Computed values

crystal; space group; case; method; remark; result; expt.
ordered CdS₀.₅Te₀.₅; P3m1, No. 156; -; PET-OMAD-S (machine-learned potential); -; "Voigt–Reuss–Hill shear modulus 11.96 GPa; Young's modulus E in the Hill approximation 33.10 GPa; C11 65.65 GPa; C12 39.42 GPa; C13 34.32 GPa; C33 79.65 GPa"; -
intermetallic Fe₄Ni; Fmmm, No. 69; (001)-plane biaxial strain: -1.5%, cell clamped out of plane; EAM (force field); -; "strain energy 7.362 meV atom⁻¹; ⟨σ_∥⟩ (tension positive) -6.964 GPa"; -
intermetallic VMn₂Hf; Fm3̄m, No. 225; -; PBEsol; -; formation enthalpy -0.1 eV per atom; -
ordered Zr₀.₅Ti₀.₅; P3̄m1, No. 164; -; PBEsol; -; "mean density of states in a window of roughly ±0.2 eV centred on E_F 1.045 states/eV per atom; Fermi velocity averaged over the Fermi surface 2.492 10⁵ m/s"; -
Na₅LiSe₆ (sodium lithium selenide); P6̄2m, No. 189; +1.6% axial strain in the [001] direction; PBEsol; -; atomic volume 25 Å^3/atom; -
WS₃ (tungsten sulfide); P6/mmm, No. 191; at 2 GPa; PBEsol; -; "unit-cell parameter a 8.947 angstrom; lattice parameter c 4.604 angstrom; mass density 4.371 g/cm3; average nearest-neighbor distance 2.308 angstrom; shortest S–neighbor distance in the first coordination shell 2.302 angstrom; maximum distance from S to its first-shell neighbors 2.314 angstrom"; -
CdI2-type FeBr₂; -; -; LDA; doubtful: it includes the strain energy of another functional's geometry; formation enthalpy -0.6 eV per atom; formation enthalpy -251 kJ/mol (298 K)
TaP (tantalum phosphide); P6̄m2, No. 187; using the MoP cell parameters; PBE; -; "C13 252.0 GPa; C33 569.5 GPa; C44 270.1 GPa"; -
GeInSbTe4; -; sheet; PBEsol; -; mean density of states in a window of roughly ±0.2 eV centred on E_F 0.396 states/eV per atom; -
modderite (CoAs); -; +3% (001) biaxial strain; PW91; -; "mean density of states in a window of roughly ±0.2 eV centred on E_F 0.661 states/eV per atom; electron spin polarization in an energy window around E_F 2.48 %; highest spin magnetic moment among all atomic sites 0.134 μ_B"; -
rock-salt NaBr; -; at 8 GPa; AM05; -; theoretical E_gap 4.8 eV; NaBr (NaCl structure, Fm-3m) at ambient pressure: band gap 7.5 eV
ScN (scandium nitride); F4̄3m, No. 216; using the InN cell parameters; MACE-MPA-0 (machine-learned potential); -; bulk elastic modulus 91 GPa; ScN (Fm-3m): bulk modulus 221 GPa (powder, synchrotron XRD in a diamond anvil cell to 53.9 GPa)